Simulation summary

PBEsol predicts that L12 MnPt3 [Pm-3m] (-0.8% biaxial strain in the (110) plane) has a magnetization M of 1.04 μB/atom. When unstrained MnPt3 (Pm-3m) is measured, the saturation moment per atom is 1.01 μB.
PBEsol gives YbCo2 [Fd-3m] (+3% biaxial strain in the (001) plane) (remark: doubtful) a magnetization M of 0.90 μB/atom.
r2SCAN predicts that lithium cobalt gallium oxide (LiCo2GaO4) [I-42m] has a magnetization M of 0.00 μB/atom.
r2SCAN predicts that Ca2Mn4N2AsP [Amm2] (remark: not the ground state) has a magnetization M of 1.13 μB/atom.